First-principles data

With r2SCAN meta-GGA, we obtain for Cs4InSn2Bi (C2/c) an atomic volume of 47.8 Å^3/atom.
Calculations on ZrSn2Se6 (P21/m) with r2SCAN+rVV10 yield an atomic volume of 26.9 Å^3/atom.
Calculations on zinc-blende Sn₀.₅Si₀.₅ (without spin polarization) with r2SCAN+rVV10 yield an atomic volume of 27.0 Å^3/atom.
With r2SCAN+U, we obtain for CuNi₂O₃ (#40) an atomic volume of 9.4 Å^3/atom.
With r2SCAN meta-GGA, we obtain for AlGeMn₄Sn (#129) an atomic volume of 15.7 Å^3/atom.
Calculations on Fe₂Mo₂O₉ (#36) with r2SCAN+U yield an atomic volume of 14.5 Å^3/atom.
Calculations on Rh3PtIn2Sb2 (P2/m) with r2SCAN meta-GGA yield an atomic volume of 19.4 Å^3/atom.
Calculations on C₃Sc₄ (#220) with r2SCAN meta-GGA yield an atomic volume of 13.3 Å^3/atom.
Calculations on BaTe₆WY₂ (#11) with r2SCAN meta-GGA yield an atomic volume of 36.7 Å^3/atom.
With r2SCAN meta-GGA, we obtain for AsPt₁₆Si₁₅ (#6) an atomic volume of 15.2 Å^3/atom.
With r2SCAN meta-GGA, we obtain for C₂Sc₅ (#12) an atomic volume of 18.8 Å^3/atom.
Calculations on AuCd₂Rh₃Y₂ (#115) with r2SCAN+rVV10 yield an atomic volume of 18.3 Å^3/atom.
Calculations on ErFeZn2 (P-3m1) with r2SCAN meta-GGA yield an atomic volume of 17.3 Å^3/atom.
Calculations on Ni₂Pd₃ (#213) with r2SCAN meta-GGA yield an atomic volume of 13.4 Å^3/atom.
Calculations on Cu₈Li₁₆O₃₂PV₇ (#1) with r2SCAN+U yield an atomic volume of 10.7 Å^3/atom.
With r2SCAN meta-GGA, we obtain for CTi₄ (#166) an atomic volume of 14.9 Å^3/atom.
Calculations on RbCo3Ru4O12 (Im-3) with r2SCAN meta-GGA yield an atomic volume of 10.3 Å^3/atom.
With r2SCAN meta-GGA, we obtain for AlMnSi₂ (#63) an atomic volume of 15.2 Å^3/atom.
With r2SCAN+U, we obtain for F₆FeMo (#13) an atomic volume of 19.1 Å^3/atom.
Calculations on Ga₂Mg₂O₅ (#12) with r2SCAN meta-GGA yield an atomic volume of 9.9 Å^3/atom.
Calculations on Cu₅Ir₃ (#194) with r2SCAN meta-GGA yield an atomic volume of 12.8 Å^3/atom.
With r2SCAN meta-GGA, we obtain for S₄SnTe (#13) an atomic volume of 25.4 Å^3/atom.
With r2SCAN+rVV10, we obtain for Se₄WZr (#149) an atomic volume of 24.1 Å^3/atom.
Calculations on AuHfNaO₃ (#12) with r2SCAN meta-GGA yield an atomic volume of 14.8 Å^3/atom.
Calculations on Bi₃HfIr₄O₁₄ (#166) with r2SCAN meta-GGA yield an atomic volume of 12.1 Å^3/atom.
Calculations on BaCrHfO6 (P1) with r2SCAN meta-GGA yield an atomic volume of 14.6 Å^3/atom.
Calculations on ordered Ga₀.₂Al₀.₈N (#186) with r2SCAN meta-GGA yield an atomic volume of 10.6 Å^3/atom.
With r2SCAN meta-GGA, we obtain for GePdSn (#11) an atomic volume of 20.5 Å^3/atom.
Calculations on Cr₂LiScSi₂ (#99) with r2SCAN meta-GGA yield an atomic volume of 16.6 Å^3/atom.
Calculations on O₆RhWY (#19) with r2SCAN meta-GGA yield an atomic volume of 11.7 Å^3/atom.
In the lab, InN (P63mc) shows a volume of 15.39 Å³/atom (diffraction). With r2SCAN+rVV10, we obtain for cubic InN an atomic volume of 15.5 Å^3/atom.
Calculations on Bi₂Sn₃ (#166) with r2SCAN+rVV10 yield an atomic volume of 35.5 Å^3/atom.